{"formula": "Pd3Ta", "sg": "#139", "case": "in the unit cell of Pd3Cu", "xc": "r²SCAN", "density of states within about 0.2 eV of the Fermi level [states/eV per atom]": 0.315, "mean Fermi velocity [10⁵ m/s]": 5.922}
{"formula": "rock-salt SnTe", "xc": "PET-OMAD-S (machine-learned potential)", "volume [Å³ per atom]": 31, "observed": "volume 31.45 Å³/atom (diffraction)"}
{"formula": "TaZrCu", "sg": "#107", "xc": "GGA-PBEsol", "elastic constant C33 [GPa]": 234.5, "elastic constant C44 [GPa]": 54.00, "Poisson's ratio (Hill average)": 0.395, "longitudinal speed of sound in a polycrystal [km/s]": 4.198, "transverse speed of sound in a polycrystal [km/s]": 1.748, "elastic Debye temperature [K]": 229.3}
{"formula": "PdNi6", "sg": "#71", "case": "+0.8% (010) biaxial strain", "xc": "GGA-PBEsol", "magnetic moment [μB per atom]": 0.6}
{"formula": "WMoO6", "sg": "P4cc", "case": "-1.5% biaxial strain in the (001) plane", "xc": "GGA-PBEsol", "remark": "doubtful", "electron effective mass [electron masses]": 0.26}
{"formula": "Zr2N2S", "sg": "#194", "case": "-3% [1-100] uniaxial strain", "xc": "LDA", "electron effective mass [electron masses]": 0.42}
{"formula": "AlTaO4", "sg": "Cmc21", "case": "at 10 GPa", "xc": "HSE06@PBE", "calculated smallest direct gap [eV]": 4.849}
{"formula": "BaCa2Ti3O9", "sg": "Cmmm", "case": "at 4.5 GPa", "xc": "GGA-PBE", "calculated band gap [eV]": 1.9}
{"formula": "MgCu2-type SrAl2", "sg": "Fd-3m", "xc": "PW91", "density of states within about 0.2 eV of the Fermi level [states/eV per atom]": 0.515}
{"formula": "LuGa2AlO6", "sg": "#146", "case": "ordered, space group R3, 46% unlike pairs", "xc": "GGA-PBE", "lattice constant a [Å]": 5.168, "lattice constant c [Å]": 13.58, "density [g/cm³]": 6.939, "mean distance to the nearest neighbour [Å]": 1.954}
{"formula": "MnFePd3Co3", "sg": "#10", "case": "+1.5% (010) biaxial strain", "xc": "GGA-PBEsol", "density of states within about 0.2 eV of the Fermi level [states/eV per atom]": 0.947, "spin polarisation near the Fermi level [%]": -49.96, "largest spin moment on one atom [μB]": 3.282, "energy relative to the unstrained cell [meV/atom]": 3.153, "mean in-plane stress, positive in tension [GPa]": 2.626}
{"formula": "Sn2Si3Ge5", "sg": "#119", "xc": "SevenNet-l3i5 (machine-learned potential)", "volume [Å³ per atom]": 25}
{"formula": "SrMnSbF", "sg": "P4/nmm", "xc": "TPSS", "calculated smallest direct gap [eV]": 0.719}
{"formula": "Ge2CO6", "sg": "#21", "xc": "GGA-PBE", "density [g/cm³]": 3.484, "mean distance to the nearest neighbour [Å]": 1.552, "lattice constant a [Å]": 5.082, "lattice constant b [Å]": 8.589, "lattice constant c [Å]": 5.532, "mean distance from the Ge site to its 4 nearest neighbours [Å]": 1.754}
{"formula": "WMoTe4", "sg": "P-6m2", "xc": "rev-vdW-DF2", "calculated smallest direct gap [eV]": 0.924}
{"formula": "Co2ZnO3", "sg": "#12", "case": "spin polarization neglected", "xc": "vdW-DF-cx", "density of states within about 0.4 eV of the Fermi level [states/eV per atom]": 1.093, "energy relative to the ferromagnetic start [meV per Co atom]": 303.2}